Compound	Space group	System	Functional	Remark	Calculated band gap [eV]	expt.
cinnabar CdTe	P3121	(10-10) surface, 17.0 Å film	PBE+D3	-	0.80	bulk CdTe (F-43m): band gap 1.45 eV (bulk)
PtNi3Al4	Cmmm	(100) surface, 5.8 Å film	r2SCAN meta-GGA	-	0.00	-
Cr	-	film, in (001) orientation,, thickness t ≈ 10 Å	DFT-LDA	doubtful	0.00	-
monoclinic zirconium titanium silicide (ZrTiSi2)	P2_1/m, monoclinic	(100)-oriented surface, d_slab = 5.1 Å	GGA-PBEsol	-	0.00	-
B1 InN	-	(110)-oriented surface, d_slab = 8.2 Å	HSE06 hybrid DFT	-	0.00	bulk InN (phase not stated): band gap 0.7 eV (typical value)
orthorhombic CN3Ta2W2	Imm2, orthorhombic	(100)-oriented surface, d_slab = 7.3 Å	GGA-PBEsol	-	0.00	-
monoclinic CdH4MgO4	C2/m, monoclinic	atomically thin sheet, 2L	HSE06@PBE	-	4.10	-
monoclinic yttrium aluminum tin silicide (Y2Al3SnSi)	Cm, monoclinic	-	GGA-PBEsol	-	0.00	-
rhombohedral BInP2	R3m, rhombohedral	-	r2SCAN+rVV10	-	0.21	-
orthorhombic hafnium tantalum silicide (HfTaSi)	Fmmm, orthorhombic	(110)-oriented surface, d_slab = 6.7 Å	GGA-PBE	-	0.00	-
orthorhombic S3Sb4Se3	Pmc2_1, orthorhombic	-	r2SCAN+D4	-	1.04	S3Sb4Se3 (alloy, Pnma): band gap 1.33 eV (nanostructure, optical absorption)
monoclinic GeHfMg2O6	Cm, monoclinic	-	GGA-PBE	-	2.48	-